Simulation summary

## BrCuSe3 (Pmna)
hybrid DFT (HSE06) results
unit-cell parameter a: 14.354 angstrom
unit cell dimension b: 4.941 angstrom
unit-cell parameter c: 7.602 angstrom
experimental value: a = 14.363, b = 4.488, c = 7.696 Å (diffraction, on the paper's own axes)

## ReCl3 (R-3m)
BEEF-vdW results
unit-cell parameter a: 10.452 angstrom
unit-cell parameter c: 21.241 angstrom
experimental value: a = 10.27, c = 20.37 Å

## AgPd(IO3)3 (P-1)
r2SCAN0 results
unit-cell parameter a: 7.411 angstrom
unit cell dimension b: 8.030 angstrom
unit-cell parameter c: 8.495 angstrom
unit cell angle ∠(b, c): 63.18 degrees
∠(a, c): 77.09 degrees
interaxial angle gamma: 82.76 degrees

## V5Si3 (I4/mcm)
DFT (r2SCAN) results
unit-cell parameter a: 9.351 angstrom
unit-cell parameter c: 4.697 angstrom
experimental value: a = 9.431, c = 4.756 Å (tetragonal)

## β-SrCN2 (R-3m)
BLYP results
unit-cell parameter a: 4.044 angstrom
unit-cell parameter c: 15.286 angstrom
experimental value: a = 3.973, c = 15.028 Å (293 K, diffraction)

## ISbSe (Pnma)
hybrid DFT (HSE06) results
unit-cell parameter a: 9.128 angstrom
unit cell dimension b: 4.158 angstrom
unit-cell parameter c: 10.994 angstrom
experimental value: a = 8.708, b = 4.131, c = 10.422 Å (on the paper's own axes)

## stibnite S3Sb2
hybrid DFT (HSE06) results
unit-cell parameter a: 12.105 angstrom
unit cell dimension b: 3.823 angstrom
unit-cell parameter c: 11.388 angstrom
experimental value: a = 11.334 Å (powder XRD, on the paper's own axes)

## L12 Mn3Ir (Pm-3m)
OFR2 results
unit-cell parameter a: 3.660 angstrom
experimental value: a = 3.82 Å (cubic, paramagnetic state)

## B2Co3Y (P6/mmm)
r2SCAN+rVV10 results
unit-cell parameter a: 5.019 angstrom
unit-cell parameter c: 2.935 angstrom
experimental value: a = 5.031, c = 3.036 Å (polycrystal, powder XRD)

## trigonal Te (P3121)
HSEsol results
unit-cell parameter a: 4.451 angstrom
unit-cell parameter c: 5.859 angstrom
experimental value: a = 4.46, c = 5.93 Å (A8)

## GdH2NO5 (P21)
HSEsol results
unit-cell parameter a: 6.289 angstrom
unit cell dimension b: 3.695 angstrom
unit-cell parameter c: 7.653 angstrom
∠(a, c): 96.33 degrees

## HoIr (Pm-3m)
r2SCAN+rVV10 results
unit-cell parameter a: 3.371 angstrom
experimental value: a = 3.383 Å (diffraction)

## clinopyroxene CrGe2LiO6 (P21/c)
r2SCAN+D3 results
unit-cell parameter a: 9.512 angstrom
unit cell dimension b: 8.690 angstrom
unit-cell parameter c: 5.311 angstrom
∠(a, c): 103.02 degrees
experimental value: a = 9.792, b = 8.715, c = 5.335 Å (monoclinic pyroxene, low-temperature, 2 K, neutron powder diffraction, on the paper's own axes)

## CdCsInTe3 (C2/c)
DFT (r2SCAN) results
unit-cell parameter a: 12.731 angstrom
unit cell dimension b: 12.732 angstrom
unit-cell parameter c: 24.717 angstrom
∠(a, c): 97.39 degrees

## CsCl-type LuPd
DFT-PBE results
unit-cell parameter a: 3.446 angstrom
experimental value: a = 3.422 Å (diffraction)

## Heusler Ru2MnGa (Fm-3m)
optB88-vdW results
unit-cell parameter a: 5.987 angstrom
experimental value: a = 5.992 Å (L21, 298 K)